Simulation summary

Compound	Space group	Case	lab value	Method	Remark	Result
trigonal ordered Ga0.125Al0.875As	P3m1	-	-	PBEsol	without LO-TO splitting	highest optical phonon frequency at Γ 384 cm⁻¹
TiSnO4	I41md	-	-	r2SCAN+D3(BJ)	-	E_form -2.6 eV/atom
tetragonal At3 Ba4 Cl1 H4	I4mm	-	-	PET-MAD-S 1.6 (machine-learned potential)	-	E_form -1.5 eV/atom
tetragonal Cs1 Mg1 Rb1 Se2	I-4m2	-	-	HSE12	-	calculated Eg (direct) 2.430 eV; median optical transition energy 6.010 eV
tetragonal Ge1 Ni2 Zn1	P4/mmm	-	-	r2SCAN+rVV10	-	electronic density of states near the Fermi level (within about 0.2 eV) 0.433 states/eV per atom; avg. Fermi velocity vF 5.959 10⁵ m/s
CuScSi2O6	R32	-	-	PBEsol	without LO-TO splitting	highest optical phonon frequency at Γ 835 cm⁻¹
monoclinic Sb1 Se3 Te2	Pm	-	-	r2SCAN-L	-	electronic density of states near the Fermi level (within about 0.4 eV) 0.450 states/eV per atom
Hf4W	I4/m	-	-	r2SCAN	-	lowest zone-center optical phonon frequency (negative if imaginary) 52.26 cm⁻¹
trigonal Cd1 Mg2 Te6 Zn3	P3m1	+1.6% biaxial strain parallel to (0001)	-	r2SCAN	without LO-TO splitting	highest optical phonon frequency at Γ 282 cm⁻¹
TiNbNi2Zn2	P-3m1	at 20 GPa	-	GAM	-	lowest zone-center optical phonon frequency (negative if imaginary) 92.86 cm⁻¹
AlB2-type BaGa2	P6/mmm	-	-	GAM	-	electronic density of states near the Fermi level (within about 0.2 eV) 0.830 states/eV per atom; avg. Fermi velocity vF 3.270 10⁵ m/s
trigonal ordered Hg0.25Zn0.75S0.75Se0.25	P3m1	-	-	Stillinger-Weber (force field)	-	lowest zone-center optical phonon frequency (negative if imaginary) 45.31 cm⁻¹
tetragonal Co1 La1 Si1	I41md	-	-	r2SCAN	-	density ρ 6.217 g/cm³; nearest-neighbor distance averaged over all atoms 2.537 Å; unit-cell parameter a 4.242 Å; unit cell dimension c 13.41 Å; average of the 3 shortest interatomic distances from the Co site 2.346 Å
tetragonal Al1 Ca1 Rh1 Si2	I-4m2	-	-	LAK	-	electronic density of states near the Fermi level (within about 0.2 eV) 0.279 states/eV per atom
orthorhombic As2 Ba1 Ca1 Sr1	Cmc21	-	-	PET-OMAD-S (machine-learned potential)	without LO-TO splitting	highest optical phonon frequency at Γ 234 cm⁻¹
VRh2Ni	P4/mmm	on the lattice of TiRh2Ni	-	GAM	without LO-TO splitting	highest optical phonon frequency at Γ 244 cm⁻¹
NaSr2LaS4	P2/m	-	-	PBEsol	-	total (electronic + ionic) dielectric constant 14
tetragonal Cu1 Ir2 Ta1	I4/mmm	-	-	BLYP	-	electronic density of states near the Fermi level (within about 0.2 eV) 0.529 states/eV per atom; avg. Fermi velocity vF 5.291 10⁵ m/s
MnAlSn	I4mm	-	-	r2SCAN+SOC	-	calculated Eg (direct) 0.831 eV
orthorhombic Hf1 K2 Li2 Te4	C222	-	-	r2SCAN	without LO-TO splitting	highest optical phonon frequency at Γ 370 cm⁻¹
monoclinic zirconium trisulfide (ZrS3)	P21/m	+1.5% [010] uniaxial strain	-	r2SCAN+D3(BJ)	-	E_strain 2.113 meV per atom; axial stress under uniaxial loading (tensile positive) 2.144 GPa
cubic iron monosilicide (FeSi)	Pm-3m	+2% biaxial strain parallel to (110)	-	PBEsol	-	E_strain 10.33 meV per atom; mean in-plane normal stress in the tension-positive convention 7.889 GPa
trigonal ordered Cd0.25Hg0.375Zn0.375Se	P3m1	-	-	HSE06	-	calculated Eg (direct) 0.722 eV
MnTa2O6	C2/m	-	-	r2SCAN	-	largest on-site spin moment 4.353 μ_B
D022 TaPd3	I4/mmm	-	formation enthalpy = -144.4 kJ/mol (direct synthesis calorimetry at 1473 K)	r2SCAN	-	E_form -0.5 eV/atom
rhombohedral Ba2 Br1 N1	R-3m	-	-	PET-OMat-S+D3(BJ) (machine-learned potential)	-	atomic volume 29 Å3/atom
Cu2SnO2	C2/c	-	-	PBEsol	-	hole effective mass (harmonic mean over directions) 0.818 m_e; Voigt–Reuss–Hill shear modulus 26.21 GPa; E_VRH 69.98 GPa; Hill-averaged Poisson ratio 0.335; longitudinal wave velocity of the polycrystalline aggregate 3.925 km/s
Au2AgZn	P4/mmm	-	-	r2SCAN	without LO-TO splitting	highest optical phonon frequency at Γ 170 cm⁻¹
trigonal Se4 Sn3 Te2	P-3m1	under uniaxial strain of +1.6% in the [11-20] direction, other dimensions fixed	-	rVV10	without LO-TO splitting	highest optical phonon frequency at Γ 201 cm⁻¹
monoclinic scandium niobate (ScNbO4)	P2/c	lattice parameters set to AlNbO4 values	-	PBEsol	without LO-TO splitting	highest optical phonon frequency at Γ 883 cm⁻¹
tetragonal Ag1 Ti2	I4/mmm	under uniaxial strain of +2% in the [100] direction, other dimensions fixed	-	GAM	without LO-TO splitting	highest optical phonon frequency at Γ 300 cm⁻¹
hexagonal P1 Sn2 Ti3 Zr3	P-62m	lattice parameters set to Zr3Ti3Ge2P values	-	PBEsol	-	electronic density of states near the Fermi level (within about 0.2 eV) 0.344 states/eV per atom